MoSeTe [P63mc], Sb substituting for Te, 1 in 8 by rev-vdW-DF2 → a-axis length 3.413 Å, lattice parameter c 13.38 Å, average nearest-neighbor distance at the 3-coordinate dopant site 2.793 Å, lattice volume change on a per-atom basis -1.006 %
AgCuNiSn [F-43m] by DFT-PBE (remark: without LO-TO splitting) → ω_max(Γ) 173 1/cm
CrVO₂Cl₂ [Pmm2], sheet, 3-layer by LDA+U (remark: doubtful) → ionization energy 6.33 eV
B2 CoHf [Pm3̄m] by PW91 → calculated band-gap energy 0.00 eV
SnPbCl₄, sheet by GLLB-SC → calculated band-gap energy 4.41 eV
MnP-type NiGe, (0 0 1) surface plane, 11.5 Å thick by DFT-PBEsol → γ_surf 1.70 J/m²
Re₂C [P6₃/mmc], neutral C vacancy defect, carbon-rich, 24 atoms/cell by DFT-r2SCAN → ΔEf 1.78 eV
LiBO2 [P21/c], (010) surface, 10.9 Å film by DFT-r2SCAN → E_vac − E_CBM 0.72 eV
Hg₂ZnCd₉S₁₂ [Cm] by DFT-r2SCAN → average distance between Zn and its 4 nearest neighbours 2.357 Å, average distance between Hg and its 4 nearest neighbours 2.580 Å
zabuyelite (Li2CO3) [C2/c] by PET-OMat-S (machine-learned potential) → volume per atom 10.1 Å³ per atom; vs experiment: volume = 9.74 Å³/atom (diffraction)
GaLiAu [F4̄3m], Cu dopant on a Li site, doped with 12.5% copper by DFT-PBEsol → N(E) within ~0.4 eV of EF 0.410 states/eV per atom
BiPd₂Sb [P6̄m2], (112̄0) surface plane, 8.4 Å thick by DFT-PBE → N(E) within ~0.2 eV of EF 0.492 states/eV per atom
Ta₂LiNaO₆ [R3], neutral Ta-on-Li antisite, simulation box of 40 atoms by DFT-PBE (remark: doubtful: the moment doesn't fit the electron count, so bands are partly filled on this k-mesh) → total magnetic moment per cell 0.738 μB, highest spin moment of any atom 0.073 μB
β-InSe [P6₃/mmc], sheet, 3-layer by r²SCAN+rVV10 → cleaving energy 0.24 J/m²
Al5PAs3Sb [R3m] by PBE0 → calculated widest gap in the density of states around EF 1.677 eV, calculated energy gap between occupied and unoccupied states 1.677 eV
In2AlPAs2 [Cm], neutral P vacancy, 36-atom cell, from the pure elements by DFT-PBE → ΔEf 2.71 eV
Si₆GeC₅ [P31m], neutral Si vacancy defect (site 1 of 3), supercell size: 36 atoms, reference: pure elements by DFT-r2SCAN → ΔEf 3.08 eV
ordered W₀.₇₅Mo₀.₂₅Si₂ [P2/m], neutral W vacancy defect (site 1 of 2), supercell size: 24 atoms, reference: pure elements by r²SCAN+D3(BJ) → ΔEf 3.75 eV
Sb2Te3, sheet, under -0.5% of biaxial strain in its plane by DFT-PBE → E_vac − E_CBM 4.04 eV
fcc Cd, (0 0 1) surface plane, 11.3 Å thick by DFT-PBE → WF 4.15 eV; vs experiment: Cd (P63/mmc): work function = 4.1 eV (average value)
MnP-type PtSi, (0 0 1) surface plane, 8.9 Å thick by DFT-PBEsol → WF 4.85 eV; vs experiment: PtSi (Pnma): work function = 5.4 eV (300 K)
stishovite (SiO₂) [P4₂/mnm], (1 0 0) surface plane, 6.4 Å thick by DFT-PBEsol → E_vac − E_CBM 4.24 eV; vs experiment: SiO2 (phase not stated): electron affinity = 0.9 eV
W₂MoHf₃N₆ [P3] by DFT-PBE → ΔEf -1.03 eV atom⁻¹
Ni₃LiNa₂O₆ [P1̄], (0 0 1) surface plane, 18.6 Å thick by DFT-PBE → WF 3.26 eV